DFT results

intermetallic VW<sub>2</sub> (Fmmm, No. 69), -0.8% biaxial strain in the (001) plane
functional: MACE-MPA-0 (machine-learned potential)
cell volume per atom: 15 A^3/atom

CdZn<sub>2</sub>S<sub>2</sub>Se (Imm2, No. 44)
functional: DFT (PBEsol)
cell volume per atom: 22 A^3/atom

intermetallic Pd<sub>4</sub>InBi (P-6m2, No. 187), at 8 GPa
functional: AM05
cell volume per atom: 16 A^3/atom

lithium vanadium tantalum oxide Li<sub>2</sub>VTaO<sub>6</sub> (R3, No. 146)
functional: MACE-MPA-0+D3(BJ) (machine-learned potential)
cell volume per atom: 11 A^3/atom

hafnium iridium rhodium arsenide HfIr<sub>3</sub>Rh<sub>3</sub>As<sub>4</sub> (Amm2, No. 38), +2% biaxial strain in the (100) plane
functional: MACE-MPA-0 (machine-learned potential)
cell volume per atom: 16 A^3/atom

ZnGeN<sub>2</sub> (P3m1, No. 156), +2.4% biaxial strain in the (10-10) plane
functional: PET-OMAD-S+D3(BJ) (machine-learned potential)
cell volume per atom: 12 A^3/atom
experiment: unstrained ZnGeN2 (Pna21): volume = 11.40 Å³/atom (diffraction)

Hf3Al3C5 (P63/mmc), -0.5% biaxial strain in the (0001) plane
functional: PET-MAD-S 1.6 (machine-learned potential)
cell volume per atom: 12 A^3/atom

intermetallic PdRhCo<sub>4</sub>Pt<sub>2</sub> (P2/m, No. 10)
functional: DFT (PBEsol)
cell volume per atom: 13 A^3/atom

Cs (Im-3m), +3% biaxial strain in the (111) plane
functional: SevenNet-l3i5 (machine-learned potential)
remark: doubtful: the result may have an error that comes from the set-up or the analysis
cell volume per atom: 112 A^3/atom
experiment: unstrained Cs (Im-3m): volume = 111.66 Å³/atom (78 K, diffraction)

Si2GeSn (Cm)
functional: DFT (PBE)
cell volume per atom: 25 A^3/atom

barium manganese antimonide BaMnSb<sub>2</sub> (I4/mmm, No. 139)
functional: DFT (PBE)
remark: not the ground state
cell volume per atom: 31 A^3/atom
experiment: volume = 31.22 Å³/atom (diffraction)

AlBN2 (P-6m2)
functional: MACE-MPA-0+D3(BJ) (machine-learned potential)
cell volume per atom: 11 A^3/atom

chromium telluride Cr<sub>5</sub>Te<sub>8</sub> (P-3m1, No. 164)
functional: DFT (PBE)
cell volume per atom: 26 A^3/atom

Cs<sub>2</sub>PtBr<sub>3</sub>F<sub>3</sub> (Fmm2, No. 42)
functional: DFT (r2SCAN)
cell volume per atom: 29 A^3/atom

Ag<sub>5</sub>PS<sub>4</sub>I<sub>2</sub> (Amm2, No. 38), -1% biaxial strain in the (001) plane
functional: DFT (PBEsol)
cell volume per atom: 23 A^3/atom

orthorhombic MgGeN2 (Pna21)
functional: PET-MAD-S 1.6 (machine-learned potential)
cell volume per atom: 12 A^3/atom

Na<sub>5</sub>InSe<sub>2</sub>S<sub>2</sub> (P2<sub>1</sub>, No. 4), -0.5% uniaxial strain along [001]
functional: PET-MAD-S 1.6 (machine-learned potential)
cell volume per atom: 25 A^3/atom

tantalum vanadium sulfide TaVS<sub>5</sub> (I4mm, No. 107), at 6 GPa
functional: DFT (PBEsol)
cell volume per atom: 27 A^3/atom

intermetallic SrAl<sub>3</sub>Ga (Cmme, No. 67)
functional: DFT (PBE)
cell volume per atom: 22 A^3/atom

titanium vanadium nitride Ti<sub>3</sub>V<sub>2</sub>N<sub>5</sub> (Immm, No. 71), -1% uniaxial strain along [100]
functional: DFT (r2SCAN)
cell volume per atom: 9 A^3/atom

cadmium tin telluride Cd<sub>3</sub>SnTe<sub>4</sub> (P4/mmm, No. 123)
functional: DFT (r2SCAN)
cell volume per atom: 29 A^3/atom

Mn<sub>2</sub>P<sub>2</sub>S<sub>3</sub>Se<sub>3</sub> (Cm, No. 8), -1% biaxial strain in the (001) plane
functional: rev-vdW-DF2
cell volume per atom: 21 A^3/atom

high quartz (SiO<sub>2</sub>)
functional: Vashishta (force field)
cell volume per atom: 13 A^3/atom
experiment: volume = 13.23 Å³/atom (diffraction)

BaSrHfTiO<sub>6</sub> (F-43m, No. 216), -2.4% biaxial strain in the (001) plane
functional: PET-MAD-S 1.6 (machine-learned potential)
cell volume per atom: 13 A^3/atom